Calculated properties

- WMo2AlN4 (space group P3m1): HSE06 calculated energy gap 0.00 eV
- TaVGa (space group Imma), +0.5% biaxial strain in the (100) plane: HSE06 lowest optical-branch frequency at the BZ center (negative for an imaginary mode) 110.1 cm-1
- monoclinic Zn$_3$Cd$_2$MgSe$_6$ (space group Cm): LDA (remark: doubtful: it includes the strain energy of another functional's geometry) ΔH$_f$ -0.68 eV per atom
- orthorhombic CuRu (space group Amm2): PBEsol ΔH$_f$ 0.26 eV per atom
- tetragonal CuAgAsO$_4$ (space group I$\bar{4}$), under +4.5% shear between [100] and [001]: SevenNet-0 (machine-learned potential) lowest optical-branch frequency at the BZ center (negative for an imaginary mode) 20.67 cm-1
- tetragonal Co$_2$ScBSi (space group I4mm): HSE06 ΔH$_f$ -0.51 eV per atom
- triclinic KHBrI (space group P1): PBE0 calculated energy gap 5.48 eV
- rhombohedral AuScTe$_2$ (space group R3m): rMS-RPBEl average volume per atom 29.3 Å³/atom
- rhombohedral Cd$_4$ZnS$_2$Se$_3$ (space group R3m): PBEsol (remark: without LO-TO splitting) highest-frequency Γ mode without LO–TO splitting 291 cm-1
- rhombohedral TiZrN$_2$ (space group R$\bar{3}$m): PBEsol ρ$_{ab}$ (phonon-limited, 300 K) 15.86 μΩ·cm, phonon contribution to the c-axis resistivity at 300 K 14.56 μΩ·cm, λ 0.695, conduction-electron mean free path at 300 K 4.585 nm
- tetragonal Al$_2$In$_2$P$_3$As (space group P$\bar{4}$m2), keeping the In$_2$Ga$_2$P$_3$As lattice: PBEsol (remark: without LO-TO splitting) highest-frequency Γ mode without LO–TO splitting 416 cm-1
- W2RuPt (space group P4/mmm): r2SCAN cell parameter a 3.903 Å, c 3.938 Å, mass density 18.38 g/cc, mean nearest-neighbour (NN) spacing 2.760 Å
- tetragonal AuBa$_2$Sb (space group P4/mmm), keeping the Sr$_2$AuSb lattice: PBEsol calculated energy gap 0.00 eV
- tetragonal Ga$_4$InSb$_5$ (space group I$\bar{4}$m2): MN15-L calculated E$_g$ (direct) 0.582 eV
- triclinic Hg$_2$Cd$_2$MgO$_5$ (space group P1): MACE-MPA-0 (machine-learned potential) bulk elastic modulus 93 GPa
- tetragonal SnGdC (space group P4/nmm), keeping the GdSnO lattice: PBEsol (remark: doubtful) spin polarization near the Fermi level 6.69 %
- hexagonal Nb$_3$Ta$_2$N$_5$ (space group P$\bar{6}$m2): WC (remark: doubtful: it includes the strain energy of another functional's geometry) ΔH$_f$ -1.56 eV per atom
- Ba3CoN2O (space group P4/mmm): HSE06 (remark: doubtful) calculated energy gap 1.17 eV
- orthorhombic Zn$_3$S$_2$Te (space group Imm2): Stillinger-Weber (force field) Voigt–Reuss–Hill shear modulus 35.10 GPa, E$_{VRH}$ 92.97 GPa, Poisson's ratio (Hill) 0.324, longitudinal sound velocity v$_l$ (polycrystalline) 5.356 km s⁻¹, isotropic aggregate V$_S$ 2.732 km s⁻¹, θ$_D$ from the mean sound velocity 321.3 K
- rhombohedral Sn$_4$SiGe$_3$ (space group R3m): r2SCAN cell parameter a 4.308 Å, c 42.55 Å, mass density 5.250 g/cc, mean nearest-neighbour (NN) spacing 2.591 Å
- ZrSnS2Te2 (space group P3m1), +1.5% uniaxial strain along [11-20]: rVV10 calculated energy gap 0.00 eV
- scheelite NbLaO$_4$, under uniaxial strain of +3% in the [001] direction, other dimensions fixed: HSE06 calculated energy gap 5.77 eV; vs experimental value: unstrained NbLaO4 (monoclinic fergusonite, C2/c): band gap 4.35 eV (powder, UV-vis diffuse reflectance)
- trigonal BiCdBaH (space group P3m1): r2SCAN-L hole effective mass (harmonic mean over directions) 0.131 m_e
- tetragonal PtRu$_2$Hf$_3$ (space group P4/mmm): HSE06 average volume per atom 17.4 Å³/atom
- rhombohedral LuAg$_3$Br$_6$ (space group R3), keeping the Na$_3$LuBr$_6$ lattice: PBEsol lowest optical-branch frequency at the BZ center (negative for an imaginary mode) 22.40 cm-1, average high-frequency dielectric constant 4.263, direction-averaged n(0) 2.065, birefringence (n$_e$ − n$_o$) -0.289
- tetragonal ZnMgCa (space group I4mm): PBEsol bulk resistivity at room temperature 15.4 μΩ·cm
- triclinic WMo$_3$O$_{12}$ (space group P1): PBEsol average volume per atom 13.5 Å³/atom
- monoclinic IrV$_4$ (space group C2/m): RPA@r2SCAN ΔH$_f$ -0.32 eV per atom
- InGa5As6 (space group P31m), +3% uniaxial strain along [11-20], other dimensions held: GFN1-xTB (tight binding) energy relative to the unstrained structure 6.512 meV/atom, σ$_{uniaxial}$ (tensile > 0) 2.817 GPa
- hexagonal Al$_2$TeSe (space group P$\bar{6}$m2): rVV10 calculated E$_g$ (direct) 0.805 eV
- tetragonal SnSiO$_4$ (space group I$\bar{4}$), under an applied pressure of 5 GPa: PBEsol average volume per atom 13.7 Å³/atom
- tetragonal Rh$_2$NbMg (space group P4/mmm): r2SCAN (remark: without LO-TO splitting) highest-frequency Γ mode without LO–TO splitting 308 cm-1